Simulation summary

Formula & Symmetry & Case & Functional & Mean atomic volume [Å³/atom] & expt. \\
\hline
GaAlO3 & R3m, #160 & +1.6% isotropic strain within the (11-20) plane & PBE & 10 & - \\
ordered Zr0.5Ti0.5Si & Pmmm, #47 & pressure: 12 GPa & r²SCAN & 15 & - \\
Dy4Ni3Bi8 & P-4m2 & - & PBE & 26 & - \\
HfV2H4 & I41/a & -1.5% biaxial strain in the (001) plane & r²SCAN & 8 & - \\
Li8GeO6 & P6_3cm, #185 & - & LDA & 9 & volume = 9.37 Å³/atom (diffraction) \\
Ge2Sb2S2Te3 & Cm, #8 & - & r²SCAN & 30 & - \\
Ir2Ni2SiGe3 & Pm, #6 & - & PBEsol & 14 & - \\
Zn7S4Se3 & R3m & -1.2% biaxial strain in the (0001) plane & Stillinger-Weber (force field) & 21 & - \\
FeCoPdB & I-4, #82 & - & PBE & 11 & - \\
TaZrCN & R3m & - & PBEsol & 11 & - \\
In2Al5As5Sb2 & R3m, #160 & +2% isotropic strain within the (0001) plane & PET-OMat-S (machine-learned potential) & 28 & - \\
alpha-gallium phosphate & - & +2.4% isotropic strain within the (0001) plane & PET-OMat-S+D3(BJ) (machine-learned potential) & 13 & unstrained GaPO4 (P3121): volume = 12.60 Å³/atom (173 K, diffraction) \\
Sr2ZrSnO6 & I4/m, #87 & - & rigid-ion Morse (force field) & 14 & - \\
ZnHgSeTe & R3m & - & MACE-MPA-0 (machine-learned potential) & 30 & - \\
KInS2 & R-3m & +1.5% biaxial strain in the (0001) plane & MACE-MPA-0 (machine-learned potential) & 25 & unstrained KInS2 (C2/c): volume = 27.91 Å³/atom (diffraction) \\
MgCd2ZnTe4 & Cm, #8 & -2% isotropic strain within the (001) plane & PET-OMAD-S (machine-learned potential) & 32 & - \\
indium arsenide & P4/nmm, #129 & - & optB88-vdW & 25 & InAs (F-43m): volume = 27.79 Å³/atom (diffraction) \\
ordered Hf0.5Zr0.5N & P-6m2, #187 & ε_[1-100] = -0.5%, uniaxial & optB86b-vdW & 12 & - \\
TiZr2O6 & Immm, #71 & - & r²SCAN & 10 & - \\
B2 lithium bromide & - & - & SevenNet-0+D3(BJ) (machine-learned potential) & 20 & LiBr (Fm-3m): volume = 20.81 Å³/atom (diffraction) \\
copper(I) tetrachloroaluminate & P-42c, #112 & - & PBE+D3(BJ) & 24 & CuAlCl4 (Pna21): volume = 25.06 Å³/atom (293 K, diffraction) \\
stishovite (SiO2) & P42/mnm & at 2.5 GPa & rVV10 & 8 & SiO2 (P42/mnm) at ambient pressure: volume = 7.77 Å³/atom (diffraction) \\
AgCuO & Cmcm, #63 & - & PBEsol & 13 & - \\
Ga3P2As & P3m1, #156 & pressure: 8 GPa & PBEsol & 19 & - \\